Simulation summary

1. Al2 As2 B1 Sb1 (Cm): DFT-PBEsol cell volume per atom 22 Å^3/atom
2. S5 Se1 Zn6 (P3m1): DFT-PBEsol cell volume per atom 20 Å^3/atom
3. Ge5 Si4 Sn1 (I4̄): GFN1-xTB (tight binding) cell volume per atom 24 Å^3/atom
4. SrNbO3 (Pm-3m), at 20 GPa: PET-OMat-S (machine-learned potential) cell volume per atom 12 Å^3/atom; vs experimental value: SrNbO3 (Pnma) at ambient pressure: volume = 13.07 Å³/atom (diffraction)
5. In2 P1 Sb1 (P4/mmm): WC cell volume per atom 24 Å^3/atom
6. Hf1 Nb1 O8 Zr2 (P4̄m2), +1% uniaxial strain along [100]: DFT-PBEsol cell volume per atom 11 Å^3/atom
7. In1 Na1 O1 (P4/mmm), +2% biaxial strain in the (001) plane: DFT-PBEsol cell volume per atom 17 Å^3/atom
8. w-BN (P63mc): DFT (LDA) cell volume per atom 6 Å^3/atom; vs experimental value: BN (F-43m): volume = 5.91 Å³/atom (diffraction)
9. Ga1 P1 (Fmm2): optB88-vdW cell volume per atom 25 Å^3/atom; vs experimental value: Ga1 P1 (F-43m): volume = 20.24 Å³/atom (diffraction)
10. Co1 Ge1 Mn1 Si1 (P2₁), +1% biaxial strain in the (001) plane: MACE-MPA-0 (machine-learned potential) cell volume per atom 12 Å^3/atom
11. tetragonal PdF₂: DFT-PBEsol cell volume per atom 13 Å^3/atom; vs experimental value: volume = 13.87 Å³/atom (diffraction)
12. La2 O7 Si2 (P2₁/m), +0.5% biaxial strain in the (001) plane: DFT-PBEsol cell volume per atom 15 Å^3/atom; vs experimental value: unstrained La2 O7 Si2 (P-1): volume = 13.17 Å³/atom (diffraction)
13. Al2 P1 Sb1 (R3̄m): DFT (r2SCAN) cell volume per atom 20 Å^3/atom
14. Ag2 S6 Te1 V3 (P6̄2m), -1.2% uniaxial strain along [1-100]: PET-OMat-S (machine-learned potential) cell volume per atom 18 Å^3/atom; vs experimental value: unstrained Ag2 S6 Te1 V3 (P-62m): volume = 17.74 Å³/atom (293 K, diffraction)
15. Cl3 I1 Li1 Na3 (R3m), +1% biaxial strain in the (0001) plane: DFT-PBEsol cell volume per atom 23 Å^3/atom
16. O6 Ru1 Sr2 Zr1 (I4/m): SevenNet-l3i5 (machine-learned potential) cell volume per atom 13 Å^3/atom